First-principles data

We ran HSE06+D3 on the yttrium copper telluride YCuTe2 (P2/m) and found that its formation energy is -1.10 eV/atom.

We ran r2SCAN+rVV10 on the strontium lead telluride Sr3Pb4Te7 (R3) and found that its formation energy is -1.14 eV/atom.

When Y3Pd9B2 (P4/mmm) is calculated with r2SCAN, the formation energy is -0.73 eV/atom.

We ran r2SCAN on the potassium sodium arsenide KNa5As2 (R-3m) and found that its formation energy is -0.51 eV/atom.

When Sc3AsS2 (Immm) is calculated with r2SCAN, the formation energy is -1.96 eV/atom.

We ran r2SCAN on K2SrBe2F8 (R-3m) and found that its formation energy is -3.60 eV/atom.

We ran r2SCAN+U on the zinc iron oxide ZnFe7O8 (P2/c) and found that its formation energy is -1.45 eV/atom.

When Ac2Hg2InGa5 (P-4m2) is calculated with r2SCAN, the formation energy is -0.51 eV/atom.

We ran r2SCAN on YPd5Al2 (I4/mmm) and found that its formation energy is -0.96 eV/atom.

When the lithium scandium sulfide LiScS2 (R-3m) is calculated with r2SCAN, the formation energy is -2.02 eV/atom.

We ran vdW-DF-cx on Ge6HBr5 (P3m1) and found that its formation energy is -0.32 eV/atom.

When intermetallic KAu2Zn3 (P6/mmm) is calculated with r2SCAN, the formation energy is -0.23 eV/atom.

We ran LDA on the yttrium nickel boride YNiB4 (Cmmm) and found that its formation energy is -0.59 eV/atom.

We ran r2SCAN+D4 on ZrSeS (P3m1) and found that its formation energy is -1.69 eV/atom.

When intermetallic La6InGa (P-6m2) is calculated with r2SCAN+rVV10, the formation energy is -0.37 eV/atom.

When intermetallic CaLaIr4Be4 (P4/mmm) is calculated with r2SCAN+rVV10, the formation energy is -0.57 eV/atom.

When intermetallic LiWIr2 (R3m) is calculated with r2SCAN, the formation energy is -0.17 eV/atom.

When intermetallic ScMnNi2 (Fm-3m) is calculated with r2SCAN, the formation energy is -0.36 eV/atom.

When Na2PdC2 (P-3m1) is calculated with r2SCAN, the formation energy is -0.03 eV/atom.

We ran optB86b-vdW on orthorhombic strontium hydride and found that its formation energy is -0.65 eV/atom. Measurements on it find a formation enthalpy of -180.5 kJ/mol, or -0.6236 eV/atom (298 K).

When CaCd2TeO6 (P21/c) is calculated with r2SCAN, the formation energy is -1.75 eV/atom.

When LiNiO2 (lithium nickel oxide) (P21/c) is calculated with r2SCAN+U, the formation energy is -1.51 eV/atom. In experiments on LiNiO2 (R-3m), the formation enthalpy is -593.2 kJ/mol (powder, 298 K, high-temperature oxide melt drop solution calorimetry).

When the rubidium yttrium fluoride Rb3YF6 (Fm-3m) is calculated with r2SCAN+rVV10, the formation energy is -3.53 eV/atom.

We ran r2SCAN+rVV10 on YSi2 (yttrium disilicide) (P6/mmm) and found that its formation energy is -0.58 eV/atom.